DFT results

With HSE, we obtain for ZnInGaTe4 (space group I-4) an ion-clamped dielectric constant of 8.50, a refractive index n of 2.92, an optical anisotropy Δn of 0.030, a sub-gap reflectivity R of 0.239 and an electronic polarizability αe of 37.7 Å³ per formula unit. Calculations on AlPO4 (space group P6_222) with HSE yield an ion-clamped dielectric constant of 2.16, a refractive index n of 1.47, an optical anisotropy Δn of 0.006, a sub-gap reflectivity R of 0.036 and an electronic polarizability αe of 5.67 Å³ per formula unit. In experiments on AlPO4 (P3221), the electronic permittivity is 2.35 (along c, optical value quoted from Weber's handbook). In experiments on AlPO4 (berlinite), the refractive index is 1.529 (at 589 nm, single tabulated index). With HSE, we obtain for zinc manganese vanadium oxide (Zn2MnV3O8) (space group C2/m) an ion-clamped dielectric constant of 4.65, a refractive index n of 2.16, an optical anisotropy Δn of 0.116, a sub-gap reflectivity R of 0.134 and an electronic polarizability αe of 19.6 Å³ per formula unit. Calculations on FeTa3P6O24 (space group R3) with HSE yield an ion-clamped dielectric constant of 2.97, a refractive index n of 1.72, an optical anisotropy Δn of 0.027, a sub-gap reflectivity R of 0.071 and an electronic polarizability αe of 45.4 Å³ per formula unit. With HSE, we obtain for CrAg3O4Cl (space group P4/nmm) an ion-clamped dielectric constant of 4.67, a refractive index n of 2.16, an optical anisotropy Δn of 0.032, a sub-gap reflectivity R of 0.135 and an electronic polarizability αe of 18.7 Å³ per formula unit. With r²SCAN and r²SCAN+rVV10, we obtain for GaAlTeS (space group P3m1) an ion-clamped dielectric constant of 6.82, an ionic dielectric constant of 2.05, a refractive index n of 2.61, an optical anisotropy Δn of 0.439, a sub-gap reflectivity R of 0.199 and an electronic polarizability αe of 16.4 Å³ per formula unit. With r²SCAN and r²SCAN+rVV10, we obtain for C4H8BNaO4 (space group C2/c) an ion-clamped dielectric constant of 2.31, an ionic dielectric constant of 1.03, a refractive index n of 1.52, an optical anisotropy Δn of 0.092, a sub-gap reflectivity R of 0.043 and an electronic polarizability αe of 11.2 Å³ per formula unit. With HSE, we obtain for FeCu4Ge2S7 (space group C2) an ion-clamped dielectric constant of 7.53, a refractive index n of 2.74, an optical anisotropy Δn of 0.054, a sub-gap reflectivity R of 0.217 and an electronic polarizability αe of 42.0 Å³ per formula unit. Calculations on copper zirconium fluoride (CuZrF6) (space group P-1) with r²SCAN and HSE06 yield an ion-clamped dielectric constant of 2.22, an ionic dielectric constant of 4.80, a refractive index n of 1.49, an optical anisotropy Δn of 0.028, a sub-gap reflectivity R of 0.039 and an electronic polarizability αe of 7.89 Å³ per formula unit. With r²SCAN+U+rVV10 and HSE06, we obtain for nickel gallium chloride (NiGa2Cl8) (space group C2/c) an ion-clamped dielectric constant of 2.97, an ionic dielectric constant of 1.45, a refractive index n of 1.72, an optical anisotropy Δn of 0.108, a sub-gap reflectivity R of 0.070 and an electronic polarizability αe of 25.5 Å³ per formula unit. Calculations on lanthanum nickel oxide (La2Ni2O5) (space group P4_2/m) with HSE yield an ion-clamped dielectric constant of 4.88, a refractive index n of 2.21, an optical anisotropy Δn of 0.148, a sub-gap reflectivity R of 0.142 and an electronic polarizability αe of 15.9 Å³ per formula unit. With r²SCAN, we obtain for strontium yttrium aluminum oxide (SrYAl3O7) (space group Cmm2) an ion-clamped dielectric constant of 3.05, an ionic dielectric constant of 7.28, a refractive index n of 1.75, an optical anisotropy Δn of 0.028, a sub-gap reflectivity R of 0.074 and an electronic polarizability αe of 15.0 Å³ per formula unit. With HSE, we obtain for palladium rhodium fluoride (PdRhF6) (space group P2_1/c) an ion-clamped dielectric constant of 4.83, a refractive index n of 2.20, an optical anisotropy Δn of 0.226, a sub-gap reflectivity R of 0.140 and an electronic polarizability αe of 13.4 Å³ per formula unit. With r²SCAN, we obtain for Ba3P6O6N8 (space group P-3) an ion-clamped dielectric constant of 3.57, an ionic dielectric constant of 7.06, a refractive index n of 1.89, an optical anisotropy Δn of 0.058, a sub-gap reflectivity R of 0.095 and an electronic polarizability αe of 33.2 Å³ per formula unit. Calculations on potassium sulfide (KS3) (space group P2_1/c) with r²SCAN and r²SCAN+rVV10 yield an ion-clamped dielectric constant of 4.15, an ionic dielectric constant of 2.34, a refractive index n of 2.04, an optical anisotropy Δn of 0.282, a sub-gap reflectivity R of 0.116 and an electronic polarizability αe of 13.0 Å³ per formula unit. With HSE, we obtain for TlVO2(SO4)·3H2O (space group P2_1) an ion-clamped dielectric constant of 2.87, a refractive index n of 1.69, an optical anisotropy Δn of 0.043, a sub-gap reflectivity R of 0.066 and an electronic polarizability αe of 17.8 Å³ per formula unit. With HSE, we obtain for C6H8MnN8O4 (space group Pnnm) an ion-clamped dielectric constant of 2.44, a refractive index n of 1.56, an optical anisotropy Δn of 0.215, a sub-gap reflectivity R of 0.048 and an electronic polarizability αe of 21.9 Å³ per formula unit. Calculations on cuprorivaite (CuCaSi4O10) with r²SCAN and HSE06 yield an ion-clamped dielectric constant of 2.61, an ionic dielectric constant of 3.25, a refractive index n of 1.61, an optical anisotropy Δn of 0.052, a sub-gap reflectivity R of 0.055 and an electronic polarizability αe of 16.8 Å³ per formula unit. When CuCaSi4O10 (P4/ncc) is measured, the refractive index is 1.636 (cuprorivaite, at 589 nm). Calculations on Tl2CS3 (space group C2/c) with HSE yield an ion-clamped dielectric constant of 6.76, a refractive index n of 2.60, an optical anisotropy Δn of 0.299, a sub-gap reflectivity R of 0.198 and an electronic polarizability αe of 22.3 Å³ per formula unit. Calculations on ZrHf2GeO8 (space group I-42m) with r²SCAN yield an ion-clamped dielectric constant of 4.61, an ionic dielectric constant of 18.6, a refractive index n of 2.15, an optical anisotropy Δn of 0.072, a sub-gap reflectivity R of 0.133 and an electronic polarizability αe of 17.0 Å³ per formula unit. Calculations on Na2Gd2Ti3O10 (space group I4/mmm) with r²SCAN and HSE06 (remark: has imaginary modes) yield an ion-clamped dielectric constant of 4.28, a refractive index n of 2.07, an optical anisotropy Δn of 0.113, a sub-gap reflectivity R of 0.121, an electronic polarizability αe of 25.5 Å³ per formula unit and an ωLO,max of 913 cm-1. With r²SCAN and HSE06, we obtain for barium silver copper fluoride (BaAg4Cu3F12) (space group Im-3) (remark: has imaginary modes) an ion-clamped dielectric constant of 2.63, a refractive index n of 1.62, an optical anisotropy Δn of 0.000, a sub-gap reflectivity R of 0.056, an electronic polarizability αe of 25.1 Å³ per formula unit and an ωLO,max of 515 cm-1. Calculations on YOCl (space group R-3m) with r²SCAN and r²SCAN+rVV10 yield an ion-clamped dielectric constant of 3.38, an ionic dielectric constant of 4.16, a refractive index n of 1.84, an optical anisotropy Δn of 0.102, a sub-gap reflectivity R of 0.087 and an electronic polarizability αe of 6.08 Å³ per formula unit. With r²SCAN+U and HSE06, we obtain for SnFeSbO6 (space group P4_2nm) an ion-clamped dielectric constant of 4.35, an ionic dielectric constant of 9.02, a refractive index n of 2.09, an optical anisotropy Δn of 0.117, a sub-gap reflectivity R of 0.124 and an electronic polarizability αe of 13.0 Å³ per formula unit.